DFT results

tetragonal K$_2$SeI$_4$ [No. 139]
functional: DFT-PBEsol
volume: 41.6 Å³ per atom

trigonal In$_5$AlP$_4$As$_2$ [No. 156], +1.6% biaxial strain in the (0001) plane
functional: DFT-PBEsol
volume: 26.0 Å³ per atom

cubic TaPtCu$_4$ [No. 216]
functional: EAM (force field)
volume: 12.8 Å³ per atom

cubic MgScCu$_4$ [No. 216], -2% uniaxial strain along [111]
functional: OFR2
volume: 14.0 Å³ per atom

tetragonal CuHfP$_2$ [No. 129]
functional: vdW-DF-cx
volume: 14.6 Å³ per atom

Zn6SeSTe4 [No. 23]
functional: DFT-PBEsol
volume: 22.9 Å³ per atom

monoclinic CuCdAlTe$_3$ [No. 8]
functional: DFT (LDA)
volume: 28.4 Å³ per atom

δ-tungsten mononitride [No. 187], +2% biaxial strain in the (10-10) plane
functional: vdW-DF3-opt2
volume: 10.5 Å³ per atom
measured: unstrained WN (P-6m2): volume 10.23 Å³/atom (diffraction)